First-principles data

Task: estimate the r2SCAN-L result for TiPt4Cu (space group F-43m).
Answer: volume per atom 16.6 Å³ per atom

Q: What does PET-MAD-S 1.6 (machine-learned potential) give for AuIn2 (space group Fm-3m) (-1.5% biaxial strain in the (110) plane)?
A: The volume per atom is 23.4 Å³ per atom.
In the lab, unstrained AuIn2 (Fm-3m) shows a volume of 22.91 Å³/atom (diffraction).

Q: What does PET-OMat-S (machine-learned potential) give for CdZnTe2 (space group Fdd2)?
A: The volume per atom is 32.8 Å³ per atom.

Task: estimate the HSEsol result for Ta5Pb (space group Cmmm).
Answer: volume per atom 18.4 Å³ per atom

Q: What does LDA give for Ni5MgAs (space group P4/mmm)?
A: The volume per atom is 11.7 Å³ per atom.

Task: estimate the r2SCAN+D3(BJ) result for CdI2-type HfTe2.
Answer: volume per atom 30.7 Å³ per atom

Task: estimate the PBEsol result for Co5Ni2 (space group C2/m).
Answer: volume per atom 10.4 Å³ per atom

Q: What does EAM (force field) give for Co (space group P4132) (-2.4% biaxial strain in the (001) plane)?
A: The volume per atom is 11.3 Å³ per atom.
Experiment gives unstrained Co (Fm-3m) a volume of 11.17 Å³/atom (diffraction).

Task: estimate the r2SCAN+rVV10 result for Co3PtSe4S4 (space group C2/m).
Answer: volume per atom 17.0 Å³ per atom

Q: What does PBEsol give for La4Y3AlO12 (space group P-1) (+1.2% biaxial strain in the (100) plane)?
A: The volume per atom is 14.2 Å³ per atom.

Q: What does HSE06 give for CdMg7S6Se2 (space group P3m1)?
A: The volume per atom is 23.9 Å³ per atom.

Task: estimate the PET-OMat-S (machine-learned potential) result for Ni5AlAs (space group P4/mmm).
Answer: volume per atom 12.2 Å³ per atom